Calculated properties

Calculations on LiCuS [F-43m, No. 216] (under 4 GPa pressure) with r2SCAN+D3(BJ) yield a V/N of 13.1 Å3/atom. With r2SCAN+D3(BJ)-ATM, we obtain for SrHgPBr [Pmm2] a V/N of 30.0 Å3/atom. Calculations on PbGePAs [R3m] with DFT (LDA) yield a V/N of 27.9 Å3/atom. With DFT-r2SCAN, we obtain for LaSi2 [P4132] a V/N of 22.2 Å3/atom. Calculations on AsRuO3 [R3m, No. 160] (under biaxial strain of -1.6% in the (0001) plane) with PET-MAD-S 1.6 (machine-learned potential) yield a V/N of 13.2 Å3/atom. With PET-OMat-S (machine-learned potential), we obtain for Au3PdCu4Sn4 [Amm2] (-2.25% uniaxial strain along [100]) a V/N of 18.2 Å3/atom. With PET-MAD-S 1.6 (machine-learned potential), we obtain for Zn4S3Se [P3m1, No. 156] (+2% uniaxial strain parallel to [0001]) a V/N of 20.6 Å3/atom. With SCAN, we obtain for ZrCu2Au [Fm-3m, No. 225] a V/N of 15.0 Å3/atom. Calculations on GeSi4C4Sn [R3m] with rev-vdW-DF2 yield a V/N of 13.4 Å3/atom. With optB88-vdW, we obtain for Sn2TaSe3Te3 [P3m1, No. 156] a V/N of 28.0 Å3/atom. Calculations on HfZr2Nb2N5 [Immm, No. 71] with DFT-PBEsol yield a V/N of 11.2 Å3/atom. Calculations on zinc tin nitride (ZnSnN2) [Cm, No. 8] with PET-OMat-S (machine-learned potential) yield a V/N of 14.0 Å3/atom. With DFT-r2SCAN, we obtain for ThCr2Si2-type BaCo2As2 a V/N of 19.7 Å3/atom. Calculations on AlB3As4 [Imm2, No. 44] with GFN1-xTB (tight binding) yield a V/N of 15.2 Å3/atom. With DFT-PBEsol, we obtain for GeSi3 [P-6m2] a V/N of 20.7 Å3/atom. Calculations on Ba2CdB6O12 [R-3] with PET-OMat-S (machine-learned potential) yield a V/N of 12.8 Å3/atom. With DFT-r2SCAN, we obtain for KLaZrTiO6 [P2/m, No. 10] a V/N of 13.0 Å3/atom. With DFT-PBEsol, we obtain for TiHf2SiO8 [Pm, No. 6] a V/N of 10.7 Å3/atom. In experiments on BN (P63/mmc), the volume is 9.04 Å³/atom (diffraction). Calculations on h-boron nitride [P6_3/mmc, No. 194] with DFT (LDA) yield a V/N of 8.7 Å3/atom. With MACE-MPA-0 (machine-learned potential), we obtain for Zn7S4Se3 [R3m] (-0.8% biaxial strain in the (0001) plane) a V/N of 21.4 Å3/atom. Calculations on ZrTiC2 [Pmmn, No. 59] with PET-OMat-S (machine-learned potential) yield a V/N of 11.7 Å3/atom. Experimentally, SiC (R3m) has a volume of 10.35 Å³/atom (diffraction). Calculations on SiC [P-6m2] with DFT-PBE yield a V/N of 11.1 Å3/atom. When TiO2 (P42/mnm) at ambient pressure is measured, the volume is 10.38 Å³/atom (diffraction). With DFT-PBE, we obtain for rutile titanium dioxide (under 10 GPa pressure) a V/N of 10.2 Å3/atom. In experiments on SiO2 (P3221) at ambient pressure, the volume is 12.56 Å³/atom (298 K, diffraction). Calculations on pyrite-type silica [Pa-3, No. 205] (under 8 GPa pressure) with non-SCC DFTB (tight binding) yield a V/N of 6.9 Å3/atom. With DFT-PBEsol, we obtain for MnZnSe2 [P3m1, No. 156] a V/N of 23.5 Å3/atom. Measurements on ZnF2 (P42/mnm) find a volume of 11.56 Å³/atom (diffraction). With SevenNet-0 (machine-learned potential), we obtain for zinc fluoride (ZnF2) [Fm-3m, No. 225] a V/N of 10.8 Å3/atom. When Zr3GeO8 (I-42m) is measured, the volume is 10.91 Å³/atom (diffraction). Calculations on Zr3GeO8 [Pmmm, No. 47] with SevenNet-l3i5 (machine-learned potential) yield a V/N of 10.9 Å3/atom. With DFT-PBE, we obtain for Hf3Co5B2 [P4/mbm, No. 127] a V/N of 12.2 Å3/atom. Calculations on In4Se3S [P3m1, No. 156] (-1% uniaxial strain parallel to [1-100]) with MACE-MPA-0+D3(BJ) (machine-learned potential) yield a V/N of 29.3 Å3/atom. Calculations on Pb2SnTiO6 [Pmm2, No. 25] with DFT-PBE yield a V/N of 14.9 Å3/atom. With DFT-PBE, we obtain for SrSnZr2O6 [P4/mmm, No. 123] (under 4 GPa pressure) a V/N of 14.3 Å3/atom. In experiments on GaAs (F-43m), the volume is 22.59 Å³/atom (diffraction). Calculations on SC16 gallium arsenide with GFN1-xTB (tight binding) yield a V/N of 22.1 Å3/atom.